Simulation summary

cubic ordered GaSb0.25As0.75 in #215
functional: HSE06
computed VBM–CBM gap: 0.8 eV
expt.: GaSb0.25As0.75 (alloy, F-43m): band gap = 1.08 eV (film, 300 K, photoemission)

YScGaN3 in P3m1
functional: GW (G0W0@PBE)
computed VBM–CBM gap: 1.5 eV

zincblende InP, -2.4% uniaxial deformation along [111]
functional: GW (G0W0@PBE)
computed VBM–CBM gap: 1.1 eV
expt.: InP (F-43m): band gap = 1.3 eV (p-type)

rorisite (CaFCl), (001) biaxial strain, ε = +3%
functional: HSE06@PBE
computed VBM–CBM gap: 7.4 eV

fcc Pt, (001) biaxial strain, ε = -1.2%
functional: PBEsol
computed VBM–CBM gap: 0.0 eV
expt.: unstrained Pt (Fm-3m): band gap = 0 eV (a metal, no gap)

cubic diamond (C), at 3 gigapascals
functional: SCC-DFTB (tight binding)
computed VBM–CBM gap: 7.0 eV
expt.: C (diamond, Fd-3m) at ambient pressure: band gap = 5.5 eV (bulk)

ScGaN2 in R-3m
functional: PBE
computed VBM–CBM gap: 1.4 eV

rock-salt PbSe in Fm-3m, +3% uniaxial strain along [001]
functional: SCAN
computed VBM–CBM gap: 0.6 eV
expt.: unstrained PbSe (Fm-3m): band gap = 0.26 eV (295 K, optical absorption edge)

cubic InB3N4 in #215, (001) biaxial strain, ε = +1.5%
functional: GFN1-xTB (tight binding)
computed VBM–CBM gap: 3.6 eV

chalcopyrite AgAlS2 in #122
functional: PBEsol
computed VBM–CBM gap: 1.8 eV
expt.: band gap = 3.13 eV (chalcopyrite)

tetragonal Sb2AlNAs2 in #119
functional: HSE03
computed VBM–CBM gap: 0.0 eV

rocksalt NaF in #225
functional: PBEsol
computed VBM–CBM gap: 6.2 eV
expt.: band gap = 11.5 eV (approximate value)

tetragonal TiTaRu2 in #123
functional: LDA
computed VBM–CBM gap: 0.0 eV

tetragonal Ta2Si in #140, +3% equibiaxial strain in (110), other strain components zero
functional: PBEsol
computed VBM–CBM gap: 0.0 eV
expt.: unstrained Ta2Si (I4/mcm): band gap = 0 eV (metallic, no gap)

wurtzite MgS in P63mc
functional: GW (G0W0@PBE)
computed VBM–CBM gap: 5.1 eV

cubic Na3SbSe4 in I-43m, +1.5% biaxial strain in the (001) plane, other dimensions held
functional: PBE
computed VBM–CBM gap: 1.1 eV

zincblende CdTe
functional: PBE
computed VBM–CBM gap: 0.6 eV
expt.: band gap = 1.4 eV (298 K, direct)

cuprite Cu2O, +0.5% uniaxial deformation along [001]
functional: PBEsol
computed VBM–CBM gap: 0.5 eV
expt.: unstrained Cu2O (cuprite, Pn-3m): band gap = 2.0 eV

trigonal CaMg2As2 in #164, (0001) biaxial strain, ε = +1.5%
functional: PBEsol
computed VBM–CBM gap: 1.0 eV

trigonal Ru2Cu in #164, lattice parameters set to Ru2Ir values
functional: PBE
computed VBM–CBM gap: 0.0 eV

zinc-blende ZnSe in F-43m, at 3 GPa
functional: HSE06@PBE
computed VBM–CBM gap: 2.6 eV
expt.: ZnSe (F-43m) at ambient pressure: band gap = 2.7 eV (bulk)

CaCd2As2 in P-3m1, on the lattice of CaCd2P2
functional: PBE0@PBE
computed VBM–CBM gap: 1.9 eV

SrCd3O4 in Pm-3m
functional: r2SCAN
computed VBM–CBM gap: 0.2 eV

tetragonal MoRuNiAl in #99
functional: SCAN
computed VBM–CBM gap: 0.0 eV